Within AM05, Pd2Au2In3Sn in Pmm2, orthorhombic is found to have a computed band gap of 0.00 eV.
Within DFT-r2SCAN, MoAsP in Pca2_1, orthorhombic (-1% (001) biaxial strain) is found to have a computed band gap of 0.00 eV.
Within LAK, V2TeSe6 in P-31m, trigonal is found to have a computed band gap of 0.00 eV.
Within BLYP, a two-dimensional (2D) nanosheet of TiSn2Se6 (under an in-plane biaxial strain of +4%) is found to have a computed band gap of 0.19 eV.
Within DFT-HSE06, Nb2IrAl3 in P6_3/mmc, hexagonal is found to have a computed band gap of 0.00 eV.
CsCl-type RhIn in Pm-3m (+1.5% uniaxial strain along [111], other dimensions held) was studied in DFT-PBEsol, where its computed band gap equals 0.00 eV.
NbMoAuAl5 in Pmm2 was studied in r²SCAN+D3(BJ)+SOC, where its computed band gap equals 0.00 eV.
Within DFT-HSE06, LaRhSiP in P4/nmm, tetragonal is found to have a computed band gap of 0.00 eV.
LuPd3Au in P-1, triclinic was studied in DFT-HSE06, where its computed band gap equals 0.00 eV.
CsIn3 in I-4m2 (-1% uniaxial strain along [001]) was studied in DFT (LDA), where its computed band gap equals 0.00 eV.
As measured, In2Se3 (R-3m) has a band gap of 1.42 eV (β, single crystal, extrapolated to 0 K, assuming intrinsic conduction, electrical conductivity). beta-In2Se3 was studied in TASK, where its computed band gap equals 0.75 eV.
Within DFT (LDA), ordered MoSe0.25Te1.75 in P3m1, trigonal (-3.6% (0001) biaxial strain) is found to have a computed band gap of 0.21 eV.
When unstrained Sb2Te3 (tetradymite, R-3m) is measured, the band gap is 0.3 eV (298 K). Sb2Te3 in R-3m, rhombohedral (same cell size and shape as Pt2Te3) was studied in r²SCAN+D3(BJ), where its computed band gap equals 0.00 eV.
Hf2V3Rh in R-3m (-0.5% biaxial strain in the (0001) plane) was studied in DFT-HSE06, where its computed band gap equals 0.00 eV.
As measured, YVO3 (Pnma) has an optical gap of 1.6 eV (at a low temperature, by spectroscopic ellipsometry, on a single crystal). Within v2-sregTM, YVO3 in Pm-3m is found to have a computed band gap of 0.00 eV.
PbZnTe2 in P3m1, trigonal (same cell size and shape as HgZnTe2) was studied in DFT-HSE06, where its computed band gap equals 0.43 eV.
KBe2F5 in C2 (-0.5% uniaxial strain along [001]) was studied in DFT-r2SCAN, where its computed band gap equals 8.38 eV.
CdZnGeO4 in P2/m, monoclinic was studied in DFT-r2SCAN, where its computed band gap equals 1.51 eV.
Mg2Pt4B in Cmmm (-3% biaxial strain in the (001) plane) was studied in DFT-PBEsol, where its computed band gap equals 0.00 eV.
CuCr2IO6 in R3 was studied in DFT-HSE06, where its computed band gap equals 2.05 eV.
LiZrPdIn in P4/nmm, tetragonal (same cell size and shape as LiZrNiIn) was studied in LAK, where its computed band gap equals 0.00 eV.
Within evGW0@r²SCAN, Ca2Ti2S3O3 in Fmm2, orthorhombic is found to have a computed band gap of 2.17 eV.
Within DFT-r2SCAN, Ruddlesden-Popper Ba2ZrO4 (under uniaxial strain of +3% in the [001] direction, other dimensions fixed) is found to have a computed band gap of 3.69 eV.
NaCaLuH6 in P-6, hexagonal was studied in MN15, where its computed band gap equals 6.00 eV.